Computed values

At the r2SCAN+D3(BJ)-ATM level, ordered AuAlS0.5Se1.5 (space group C2) shows a calculated smallest direct gap of 2.559 eV. According to DFT (r2SCAN), monoclinic gallium(III) sulfide has a cell length a of 11.25 Å, a lattice constant b of 6.457 Å, a unit-cell edge length c of 7.059 Å, a ρ of 3.562 g/cm³, a cell angle beta (conventional cell) of 121.1 degrees and a largest Ga–ligand distance in the first coordination shell of 2.334 Å. In the lab, Ga2S3 (Cc) shows a = 11.127, b = 6.412, c = 7.038 Å (monoclinic alpha'-Ga2S3, 300 K, powder XRD, on the paper's own axes) and a density of 3.77 g/cm³ (monoclinic, wurtzite superstructure). According to PBEsol0, KIrTe2 (space group P-3m1) has a calculated smallest direct gap of 2.563 eV, an isotropic shear modulus μ (Hill approximation) of 32.20 GPa, an aggregate Young's modulus Y (VRH) of 80.77 GPa, an elastic tensor component C11 of 128.7 GPa, an elastic tensor component C12 of 42.31 GPa and an elastic tensor component C13 of 28.78 GPa. At the PBEsol+SOC level, Ni7Ag (space group Fm-3m) shows a magnetization M of 0.48 μB per atom.